Calculated properties

According to RS-DDH, Mg3S2Se4Zn3 (P3m1) (P = 1 GPa) has a computed minimum direct band gap of 3.129 eV.
According to WC, PSc (P-6m2) (+1.5% [11-20] uniaxial strain) has an electronic density of states near the Fermi level (within about 0.2 eV) of 0.166 states/eV per atom and a Fermi-surface average of vF of 3.989 10⁵ m/s.
At the HSEsol level, CrRh6Ru2 (C2/m) (+1.2% (001) biaxial strain) shows a computed band gap Eg of 0.00 eV.
According to LDA, Bi2GeN (P63/mmc) has an electronic density of states near the Fermi level (within about 0.2 eV) of 0.409 states/eV per atom.
At the r²SCAN level, Co3Ge2Si2Zr (Pm) shows a compression modulus of 146 GPa.
At the PBEsol level, Ni4PtTi5 (P4/mmm) shows a lowest optical phonon frequency at Γ (imaginary shown as negative) of 48.33 1/cm.
At the HSE06 level, Co4CuPd (P-6) (under uniaxial strain of +1.6% in the [11-20] direction, other dimensions fixed) (remark: doubtful: the cells may be in different spin or electronic states, so their differences needn't come from the stated change) shows a net magnetic moment μ of 1.40 μ_B/atom.
At the vdW-DF-cx level, HfN4Ta3 (C2/m) shows a ΔEf of -1.45 eV/atom.
At the LDA level, Se2Si (P63/mmc) shows a cell volume per atom of 19.5 A^3/atom. Measurements on Se2Si (Ibam) find a volume of 28.28 Å³/atom (diffraction).
According to PBEsol, BaCd2Ge2Li2 (R-3m) (+1% [1-100] uniaxial strain) has a cell length a of 4.582 Å, a c-axis lattice parameter of 25.77 Å, a ρ of 5.581 g/cm^3, an average nearest-neighbor distance ⟨dNN⟩ of 2.806 Å, a shortest Cd–neighbor distance in the first coordination shell of 2.692 Å and a d_max from Cd to its first coordination shell of 2.811 Å. Experimentally, unstrained BaCd2Ge2Li2 (R-3m) has a = 4.593, c = 26.119 Å (single crystal, 200 K, single-crystal X-ray diffraction).
At the PET-OMAD-S (machine-learned potential) level, Ge6SSe4Te (Cm) (remark: without LO-TO splitting) shows a highest phonon wavenumber at q = 0 (without LO–TO splitting) of 231 1/cm.
At the SevenNet-l3i5 (machine-learned potential) level, RbYIn2Br6 (R3) (+1.6% biaxial strain in the (10-10) plane) shows an E_strained − E_unstrained of 0.166 meV per atom and a mean biaxial stress (tension positive) of 0.036 GPa.